Benchmark for α-TiAu

Lattice constant a
- calculated, B3LYP: 3.334 Å
- calculated, PBE0: 3.288 Å
- calculated, GGA-PBEsol: 3.305 Å
- calculated, AM05: 3.303 Å
- calculated, r2SCANh: 3.307 Å
- calculated, LDA: 3.28 Å
- calculated, optB88-vdW: 3.346 Å
- calculated, GGA-PBE: 3.347 Å
- calculated, rVV10: 3.364 Å
- calculated, r2SCAN+rVV10: 3.313 Å
- calculated, r2SCAN+D3: 3.305 Å
- calculated, HSE: 3.272 Å
- calculated, r²SCAN: 3.326 Å
- calculated, HSEsol: 3.265 Å
- expt.: 3.335 Å
- expt.: 3.33 Å (TiCu type (B11), room-temperature phase)

Lattice constant c
- calculated, rVV10: 6.18 Å
- calculated, r2SCAN+rVV10: 6.06 Å
- calculated, vdW-DF3-opt2: 6.05 Å
- calculated, PBE0: 6.176 Å
- calculated, B3LYP: 6.279 Å
- calculated, optB88-vdW: 6.096 Å
- calculated, r2SCAN+D3: 6.049 Å
- calculated, HSE: 6.178 Å
- calculated, r²SCAN: 6.09 Å
- calculated, LDA: 5.942 Å
- calculated, r2SCAN-L: 6.149 Å
- calculated, GGA-PBEsol: 6.011 Å
- calculated, GGA-PBE: 6.113 Å
- calculated, SCAN: 5.972 Å
- expt.: 6.028 Å